Calculated properties

Crystal	Symmetry	Method	Remark	Result	experimental value
MnIr3C	R3m	PBE	-	mean atomic volume 13 A^3/atom	-
Mn2Cu2AsP	C222	r2SCAN	-	maximal altermagnetic spin-splitting energy 0.60 eV; average altermagnetic (AM) splitting of opposite-spin bands 0.143 eV; E(lowest non-altermagnetic order) − E(lowest altermagnetic order) 10.5 meV per magnetic atom	-
K$_2$Ag$_2$F$_9$	C2/m	r2SCAN	the magnetic order is undecided	maximum local magnetic moment 0.77 μ_B; saturation magnetic polarisation J$_s$ 0.00 T; energy of the lowest non-ferromagnetic order relative to the ferromagnetic state 0.0 meV per magnetic atom	-
FeNi$_3$BeSi$_3$	R3	PBE	-	mass per unit volume 6.30 g/cm3; atomization energy per atom 5.11 eV per atom; N(E$_F$) 0.18 per eV per atom	-
CuZn(OH)$_3$Cl	P2$_1$/m	r2SCAN+rVV10	-	maximal altermagnetic spin-splitting energy 0.13 eV; average altermagnetic (AM) splitting of opposite-spin bands 0.021 eV; E(lowest non-altermagnetic order) − E(lowest altermagnetic order) -0.1 meV per magnetic atom	-
SrNiF$_6$	R$\bar{3}$m	r2SCAN	-	mean atomic volume 12 A^3/atom	volume 12.02 Å³/atom (diffraction)
CsPbAlTe$_3$	Cmcm	r2SCAN	-	mean atomic volume 40 A^3/atom	-
Cs$_2$LiCeBr$_6$ elpasolite	-	r2SCAN	-	mass per unit volume 4.14 g/cm3; decomposition energy (negative if stable) -2 meV/atom; atomization energy per atom 3.58 eV per atom	-
VMn$_2$Sb$_3$	R$\bar{3}$c	r2SCAN	-	mass per unit volume 6.75 g/cm3; atomization energy per atom 3.35 eV per atom; N(E$_F$) 0.52 per eV per atom	-
KNiCrF$_6$	F$\bar{4}$3m	r2SCAN+U+rVV10 fit to orders, mean field	-	Curie temperature T$_C$ in the mean-field approximation (energy-mapping method) 145 K	-
YMn3O6	C2/m	r2SCAN	-	maximum local magnetic moment 3.24 μ_B; saturation magnetic polarisation J$_s$ 0.00 T; energy of the lowest non-ferromagnetic order relative to the ferromagnetic state -68 meV per magnetic atom	-
Eu$_2$P$_2$O$_7$	C2/m	r2SCAN+rVV10	-	mean atomic volume 14 A^3/atom	-